First-principles data

| formula | symmetry | system | functional | remark | result | experiment |
|---|---|---|---|---|---|---|
| GeGa2Te4 | R-3m | on the lattice of GeSb2Te4 | rVV10 | - | calculated E<sub>g</sub> 0.00 eV | - |
| lonsdaleite germanium | - | +1.6% uniaxial strain along [11-20] | GFN1-xTB (tight binding) | without LO-TO splitting | top zone-centre optical mode 229 1/cm | unstrained Ge (4-layer polytype, P63/mmc): highest zone-centre phonon 299 cm⁻¹ (powder, Raman) |
| CdSnTe<sub>2</sub> | P-6m2 | - | r2SCAN+rVV10 | - | formation energy per atom -0.15 eV/atom | - |
| PbGe<sub>3</sub>S<sub>4</sub> | Pm | on the lattice of PbGe3Se4 | HSE06@PBE | - | calculated E<sub>g</sub> 1.91 eV | - |
| tetragonal PbVO<sub>3</sub> | - | +2.25% biaxial strain in the (001) plane | DFT-HSE06 | - | net magnetic moment μ 0.00 μB/atom | - |
| RuCo<sub>3</sub>Si<sub>8</sub> | Cmmm | - | DFT (LDA) | - | V/N 12.8 Å^3/atom | - |
| CuMnCl<sub>4</sub> | Cmmm | - | AM05 | doubtful: it relaxed to a cell whose proportions differ from the given one's by over 8% | electronic DOS in a window of about ±0.2 eV centered on the Fermi energy 0.535 states/eV per atom; spin polarization near E<sub>F</sub> 97.11 %; largest on-site spin moment 4.022 Bohr magnetons | - |
| SnSSe | - | two-dimensional crystal | HSE06@PBE | doubtful | VBM depth below vacuum 6.44 eV | - |
| PdNi3Si4 | Pm | -0.5% uniaxial strain along [100] | DFT-PBE | - | V/N 12.9 Å^3/atom | - |
| ZrTaC2 | Fd-3m | - | MS2 | doubtful: it includes the strain energy of another functional's geometry | relative energy vs. R-3m ordering -0.250 meV/atom | - |
| ordered Ga<sub>0.5</sub>Al<sub>1.5</sub>O<sub>3</sub> | Cm | +2% uniaxial strain along [100], other dimensions held | PET-MAD-S 1.6+D3(BJ) (machine-learned potential) | - | E<sub>strain</sub> 3.286 meV/atom; longitudinal stress in uniaxial tension (+) or compression (−) 5.378 GPa | - |
| B2 lithium chloride | - | - | PET-OMAD-S+D3(BJ) (machine-learned potential) | - | V/N 16.0 Å^3/atom | LiCl (Fm-3m): volume 17.00 Å³/atom (diffraction) |
| ScBCO | - | two-dimensional crystal, on the lattice of GaBCO | DFT-HSE06 | - | calculated minimum vertical band gap 0.782 eV | - |
| GeSb2Te4 | - | sheet | DFT-PBE | without LO-TO splitting | top zone-centre optical mode 183 1/cm | - |
| Ti<sub>2</sub>Sn<sub>3</sub>S<sub>5</sub>Se<sub>5</sub> | P3m1 | - | DFT (LDA) | - | formation energy per atom -0.79 eV/atom | - |
| W<sub>2</sub>V<sub>3</sub>C<sub>5</sub> | I-4m2 | on the lattice of W2Si3C5 | DFT-r2SCAN | - | electronic DOS in a window of about ±0.2 eV centered on the Fermi energy 0.555 states/eV per atom | - |